Within r²SCAN+rVV10, Ti2ZrMoSe8 in C2/m is found to have a magnetization M of 0.18 Bohr magnetons per atom.
In the lab, Ni (Fm-3m) shows a saturation moment per atom of 0.616 μB. hcp nickel was studied in DFT-LDA, where its magnetization M equals 0.57 Bohr magnetons per atom.
The (110) surface of FeCo5 in P4/mmm (10.4 Å film) was studied in GGA-PBEsol, where its magnetization M equals 1.83 Bohr magnetons per atom.
the (110) CrIrAl$_{2}$ surface in Fm-3m, #225 (8.5 Å thick) was studied in r²SCAN, where its magnetization M equals 0.88 Bohr magnetons per atom.
the (001) NiPt surface in I4$_{1}$/amd, #141 (9.5 Å thick) was studied in r²SCAN, where its magnetization M equals 0.69 Bohr magnetons per atom.
ScHfCo$_{2}$ in P4/mmm, #123 was studied in HSE, where its magnetization M equals 0.27 Bohr magnetons per atom.
Within r²SCAN, a (110) thin film of Ba$_{3}$Ga$_{2}$ (roughly 12 Å in thickness, outermost Ba sites occupied by Eu) is found to have a magnetization M of 0.81 Bohr magnetons per atom.
Within GGA-PBEsol, a (100) thin film of TiCo$_{2}$Al$_{2}$ (roughly 11 Å in thickness, outermost Al sites occupied by Ge) is found to have a magnetization M of 0.16 Bohr magnetons per atom.
Within r²SCAN, the (110) beta-cobalt pyroarsenate surface in C2/m, #12 (5.0 Å thick) is found to have a magnetization M of 0.55 Bohr magnetons per atom.
The (100) surface of CaMnAsH in P4/nmm (7.6 Å film) was studied in DFT-LDA, where its magnetization M equals 0.58 Bohr magnetons per atom.
Within GGA-PBEsol, Ca3MnGa3Ge2 in P-62m is found to have a magnetization M of 0.35 Bohr magnetons per atom.
YLuCu$_{4}$O$_{8}$ in I-4, #82 was studied in AM05 (remark: doubtful: the run may have ended in a false, metastable or unconverged electronic or spin state), where its magnetization M equals 0.00 Bohr magnetons per atom.
Within GGA-PBEsol, Ir$_{5}$Co$_{4}$ in I4/mmm, #139 (remark: not the ground state) is found to have a magnetization M of 0.59 Bohr magnetons per atom.
A (110) thin film of RuPt$_{3}$ (~10 Å thick ({100} of the parent cubic lattice), outermost Pt replaced by Ni) was studied in GGA-PBEsol, where its magnetization M equals 0.15 Bohr magnetons per atom.
the (010) Ti$_{5}$TaCo$_{6}$ surface in Cmmm, #65 (18.8 Å thick) was studied in r²SCAN+rVV10 (remark: doubtful), where its magnetization M equals 0.39 Bohr magnetons per atom.
the (110) MnCo$_{5}$Ga$_{4}$ surface in P4/mmm, #123 (4.0 Å thick) was studied in r²SCAN, where its magnetization M equals 1.15 Bohr magnetons per atom.
the (110) RhPd$_{4}$Ni$_{4}$ surface in I4/mmm, #139 (5.6 Å thick) was studied in r²SCAN, where its magnetization M equals 0.67 Bohr magnetons per atom.
the (100) MnFe$_{2}$Ni$_{3}$ surface in C2/m, #12 (11.1 Å thick) was studied in GGA-PBEsol (remark: doubtful: the cells may be in different spin or electronic states, so their differences needn't come from the stated change), where its magnetization M equals 1.19 Bohr magnetons per atom.
The (101) surface of Fe3Co2Pd in P4/mmm (10.4 Å film) was studied in optB88-vdW, where its magnetization M equals 2.07 Bohr magnetons per atom.
Within GGA-PBEsol, the (11-20) MnFeNi$_{2}$ surface in R3m, #160 (4.9 Å thick) (remark: doubtful) is found to have a magnetization M of 0.89 Bohr magnetons per atom.
the (100) La$_{3}$Mn$_{2}$N$_{5}$ surface in Immm, #71 (3.6 Å thick) was studied in PBEsol+SOC (remark: not the ground state), where its magnetization M equals 0.79 Bohr magnetons per atom.
Within HSE, Ca$_{4}$Mg$_{2}$CoRh$_{3}$ in C2, #5 is found to have a magnetization M of 0.18 Bohr magnetons per atom.
Within HISS, the (10-11) surface of SrMn2F6 in P-31m (14.0 Å film) is found to have a magnetization M of 1.11 Bohr magnetons per atom.
Within HISS, Cs$_{2}$MnF$_{2}$Cl$_{4}$ in I4/mmm, #139 is found to have a magnetization M of 0.33 Bohr magnetons per atom.
Within PBEsol+U, the (100) surface of Ta2VO6 in P42/mnm (9.5 Å film) (remark: not the ground state) is found to have a magnetization M of 0.33 Bohr magnetons per atom.
Within r²SCAN, the (101) IrPt$_{4}$Ni$_{5}$ surface in P4/mmm, #123 (10.6 Å thick) is found to have a magnetization M of 0.64 Bohr magnetons per atom.
the (100) PtNi$_{4}$Cu$_{4}$ surface in I4/mmm, #139 (7.6 Å thick) was studied in HSE03 (remark: doubtful), where its magnetization M equals 0.45 Bohr magnetons per atom.
the (100) FePdNi$_{4}$ surface in C2/m, #12 (15.1 Å thick) was studied in GGA-PBEsol, where its magnetization M equals 0.96 Bohr magnetons per atom.
The (0001) surface of NiGeO3 in R-3 (4.5 Å film) was studied in GGA-PBEsol, where its magnetization M equals 0.40 Bohr magnetons per atom.
Within r²SCAN, the (11-20) surface of hexagonal perovskite RbCoCl3 in P63/mmc (6.9 Å film) is found to have a magnetization M of 0.60 Bohr magnetons per atom.
The (10-10) surface of Ru3Ir2Co in P-3m1 (4.6 Å film) was studied in BEEF-vdW, where its magnetization M equals 0.40 Bohr magnetons per atom.
Within HSE12, the (110) surface of FeCu8 in I4/mmm (10.7 Å film) (remark: not the ground state) is found to have a magnetization M of 0.37 Bohr magnetons per atom.